Calculated properties

| Compound | Symmetry | Case | experiment | Functional | Result |
|---|---|---|---|---|---|
| NdLiOS | P4/nmm | - | - | PBEsol | average volume per atom 16.0 Å^3/atom |
| Mg2SnSiN4 | Aem2 | - | - | PET-OMat-S+D3(BJ) (machine-learned potential) | bulk modulus K 143 GPa |
| Hf3NbO8 | I-42m | -1.5% uniaxial strain along [001] | - | LDA | calculated VBM–CBM gap 0.00 eV |
| SrSeO4 | F-43m | - | SrSeO4 (P21/c): volume = 14.52 Å³/atom (diffraction) | SevenNet-l3i5 (machine-learned potential) | average volume per atom 17.8 Å^3/atom |
| MoZn3 | Pm-3m | - | - | PBEsol | calculated VBM–CBM gap 0.00 eV |
| wurtzite InP | - | - | InP (F-43m): volume = 25.27 Å³/atom (diffraction) | PBE+D3(BJ) | average volume per atom 25.7 Å^3/atom |
| WTe2 | - | 2D form | - | PBE0@PBE | calculated VBM–CBM gap 2.30 eV |
| Sc3AlN4 | I4/mmm | +1% biaxial strain in the (001) plane, other dimensions held | - | PBEsol | average nearest-neighbor distance ⟨dNN⟩ 2.149 Å; shortest N nearest-neighbour distance 2.087 Å; maximum first-shell N–neighbour separation r_max 2.265 Å |